DFT results

Within DFT (r2SCAN), MgAgPdAu (Pmmm) is found to have a calculated electronic band gap of 0.00 eV.
Within r2SCAN+D3(BJ), ScLuO3 (P-6m2) is found to have a ΔEf of -3.65 eV/atom.
TlScCl2F4 (C2/m) was studied in TASK, where its electron effective mass equals 1.41 m₀.
Within PBEsol+U, CaCo2Ge2 (I4/mmm) is found to have a mean atomic volume of 15.7 A^3/atom.
KIn2F7 (Cmmm) was studied in DFT-PBEsol, where its calculated minimum direct energy gap equals 3.841 eV.
Within DFT (r2SCAN), Ba2Pd3Ga (Pmm2) is found to have a theoretical density of 6.957 g/cc, a mean distance to the closest neighbouring atom of 2.792 Å, a length of lattice vector a of 4.397 Å, a unit-cell edge length b of 4.553 Å, a unit cell dimension c of 7.913 Å and a ⟨dNN⟩ (Pd site, 3-fold coordination) of 2.632 Å.
germanium(IV) oxide (Cc) was studied in MACE-MPA-0+D3(BJ) (machine-learned potential), where its mean atomic volume equals 16.4 A^3/atom. As measured, GeO2 (P42/mnm) has a volume of 9.21 Å³/atom (diffraction).
Within DFT (r2SCAN), Sc2InYN4 (Cmmm) is found to have a mean atomic volume of 12.6 A^3/atom.
Within DFT-PBEsol, K5AuI2Br2 (Cm) is found to have a mean electronic dielectric constant ε∞ of 3.018 and a direction-averaged n(0) of 1.737.
germanium carbide (R3m) (cell parameters taken from SiC) was studied in DFT (r2SCAN), where its minimum optical phonon frequency ω_min at the Γ point (imaginary modes negative) equals 81.88 cm-1, its mean electronic dielectric constant ε∞ equals 6.902, its direction-averaged n(0) equals 2.627 and its signed birefringence (nε − nω) equals 0.026.
titanium nitride bromide (R-3m) (uniaxially strained by -1% along [11-20]) was studied in optB88-vdW, where its minimum optical phonon frequency ω_min at the Γ point (imaginary modes negative) equals 80.73 cm-1.
Within DFT-PBEsol, CeScSi (I4/mmm) (-3% biaxial strain in the (001) plane, other dimensions held) is found to have a density of states N(E) averaged over approximately EF ± 0.2 eV of 2.821 states/eV per atom, a spin polarization near the Fermi level of 34.39 %, a highest spin moment of any atom of 0.390 Bohr magnetons, a strain energy of 17.75 meV/atom and an avg. in-plane stress (+ = tension) of -4.756 GPa. Measurements on unstrained CeScSi (P-1) find an ordered moment of 1.51 μB (for Ce, 1.5 K, neutron powder diffraction).
CoSn4 (Ccce) was studied in DFT-PBEsol, where its theoretical density equals 8.201 g/cc, its mean distance to the closest neighbouring atom equals 2.655 Å, its length of lattice vector a equals 6.182 Å, its unit-cell edge length b equals 11.45 Å, its unit cell dimension c equals 6.110 Å and its ⟨dNN⟩ (Co site, 8-fold coordination) equals 2.662 Å.
Within PET-OMat-S (machine-learned potential), Y2PdAg (P4/mmm) (under biaxial strain of -2% in the (110) plane) is found to have a mean atomic volume of 22.5 A^3/atom.
Within SevenNet-0 (machine-learned potential), Ti7AlN2 (Fm-3m) (remark: without LO-TO splitting) is found to have an ω_max(Γ) of 448 cm-1.
Within PET-OMat-S (machine-learned potential), ordered Sn0.5Si0.5PbO4 (C2/m) is found to have a minimum optical phonon frequency ω_min at the Γ point (imaginary modes negative) of 64.39 cm-1, an average κL at 300 K of 7.701 W/m-K and an isotopically pure lattice thermal conductivity κ_pure at 300 K, averaged over x, y and z of 7.740 W/m-K.
TiTa3Si2 (Fmm2) was studied in hybrid DFT (HSE06), where its ΔEf equals -0.71 eV/atom.
GaAl2BN4 (I-42m) (at 6 GPa) was studied in DFT-PBEsol, where its mean atomic volume equals 9.1 A^3/atom.
Within MACE-MPA-0 (machine-learned potential), Mg3ZnO2S2 (C2) is found to have a compression modulus of 73 GPa.
Within DFT-PBEsol, Sr2SeF2 (I4/mmm) (remark: without LO-TO splitting) is found to have an ω_max(Γ) of 318 cm-1.
Within DFT-PBEsol, BaSrPt2Ge6 (Amm2) is found to have a mean atomic volume of 20.7 A^3/atom.
Within optPBE-vdW, Ta3NbRh4In2 (Amm2) is found to have a mean atomic volume of 17.4 A^3/atom.
MnMo3Co4 (I4/mmm) was studied in DFT-PBEsol (remark: doubtful), where its total magnetic moment per atom equals 0.13 μB/atom.
Within BEEF-vdW, WSnPtS6 (Cm) is found to have a calculated electronic band gap of 0.00 eV.